Sb2SnTe4 (R-3m, No. 166) | HSE03 | theoretical bandgap energy 0.31 eV
As3In4N (R3m, No. 160), (11-20) slab, film thickness 4.1 Å | DFT (LDA) | theoretical bandgap energy 1.48 eV
GeO6Si2 (C222, No. 21) | DFT-PBE | theoretical bandgap energy 4.68 eV
ordered CdTe0.5Se0.5 (P-4m2, No. 115) | DFT (r2SCAN) | theoretical bandgap energy 0.92 eV
Cd2HgSSe2 (P3m1, No. 156) | PBEsol0 | theoretical bandgap energy 1.17 eV
ordered Sn0.5Ge0.5S0.5Se0.5, 2D sheet | rev-vdW-DF2 | theoretical bandgap energy 1.13 eV
BaMg2Tl (Fm-3m, No. 225), (110) slab, film thickness 5.4 Å | DFT-PBEsol | theoretical bandgap energy 0.00 eV
rock-salt SSc (Fm-3m, No. 225), (110) slab, film thickness 7.3 Å | DFT (LDA) | theoretical bandgap energy 0.00 eV; vs experimental value: bulk SSc (Fm-3m): band gap 0 eV (metallic, no gap)
α-quartz GeO2 (P3221) | DFT-PBE | theoretical bandgap energy 3.23 eV; vs experimental value: band gap 6.6 eV (hexagonal, quartz type)
ordered W0.5Mo0.5Se2 (Cm, No. 8) | vdW-DF2 | theoretical bandgap energy 0.84 eV; vs experimental value: W0.5Mo0.5Se2 (monolayer, P63/mmc): optical gap 1.65 eV (monolayer, 12 K, photoluminescence)
TiTaAl6 (C2/m), (010) surface, 3.8 Å film | DFT-PBE | theoretical bandgap energy 0.00 eV
InGa3Te2SeS (Cm) | DFT (LDA) | theoretical bandgap energy 0.32 eV
1T-HfS2 | PBE0@PBE | theoretical bandgap energy 2.61 eV; vs experimental value: band gap 2.0 eV (indirect)
AlGa2Li3O6 (C2/m, No. 12), (100) slab, film thickness 12.6 Å | PBE+D3(BJ) (remark: doubtful: the gap is so narrow that the bands may be crossed or inverted) | theoretical bandgap energy 0.05 eV
K2Ba3Ca3 (R3m) | DFT (LDA) | theoretical bandgap energy 0.00 eV
Co4Ir (C2/m, No. 12), (100) slab, film thickness 7.3 Å | revPBE | theoretical bandgap energy 0.00 eV